Calculated properties

- CaNi2Ga (P63/mmc): PBEsol volume 17.4 Å³/atom
- ordered Sn0.5Ge0.125Si0.375 (P3m1), under 3 GPa pressure: PET-OMAD-S (machine-learned potential) volume 25.6 Å³/atom
- AgCaAs (P63mc): PBEsol volume 21.3 Å³/atom; vs measured: AgCaAs (P-62m): volume = 21.32 Å³/atom (diffraction)
- RuPdNi2B2 (Fmm2): r2SCAN volume 10.1 Å³/atom
- C18H22Al2O4Se2 (P-1), under 3 GPa pressure: HSE06+D3 volume 9.3 Å³/atom; vs measured: C18H22Al2O4Se2 (P-1) at ambient pressure: volume = 11.39 Å³/atom (163 K, diffraction)
- Ni4Co3Fe3 (P3m1): EAM (force field) volume 11.2 Å³/atom
- Pd5Au2Cu (I4/mmm), +0.75% uniaxial strain along [100]: EAM (force field) volume 15.0 Å³/atom
- ordered Cd2Sn0.5Si0.5O4 (P2/m), under 1.5 GPa pressure: MACE-MPA-0 (machine-learned potential) volume 12.2 Å³/atom
- Pb3WO6 (Fm-3m), at 1.5 GPa: PBEsol volume 15.5 Å³/atom
- YCsS2 (P63/mmc): HSE06 volume 29.0 Å³/atom
- PuTe (Pm-3m): r2SCAN volume 27.9 Å³/atom; vs measured: PuTe (Fm-3m): volume = 29.09 Å³/atom (diffraction)
- HgLi2SiSe4 (I-42m): r2SCAN volume 24.0 Å³/atom
- Zn6NAsBi2 (Fm-3m): r2SCAN volume 18.9 Å³/atom
- Ta4ReWMnV (Pmm2): HSE06 volume 15.7 Å³/atom
- LiNbO3-type ZnGeO3, biaxial ε_∥ = -0.8%, (11-20) plane: PBEsol volume 9.5 Å³/atom
- AgNi7 (Fmm2): PBEsol volume 11.2 Å³/atom
- AgZr4 (C2/m): PET-OMAD-S (machine-learned potential) volume 21.1 Å³/atom
- CF5NS2 (P-1), biaxial ε_∥ = +2%, (100) plane: HSE06+D3 volume 16.0 Å³/atom; vs measured: unstrained CF5NS2 (P-1): volume = 15.72 Å³/atom (diffraction)
- PbSnGe2 (Pmc21): r2SCAN volume 30.2 Å³/atom
- ilmenite TiCdO3, under 2 GPa pressure: r2SCAN volume 11.8 Å³/atom; vs measured: TiCdO3 (R-3) at ambient pressure: volume = 11.85 Å³/atom (diffraction)
- antifluorite Rb2O, under 0.5 GPa pressure: WC volume 24.5 Å³/atom; vs measured: Rb2O (Fm-3m) at ambient pressure: volume = 25.52 Å³/atom (diffraction)
- ordered Ga2.5Al0.5BN4 (P3m1), under 3 GPa pressure: MACE-MPA-0 (machine-learned potential) volume 9.9 Å³/atom
- CoRuZrGe (F-43m): MACE-MPA-0 (machine-learned potential) volume 14.8 Å³/atom
- body-centered cubic Ar: rVV10 (remark: doubtful: two programs disagree under rVV10) volume 35.3 Å³/atom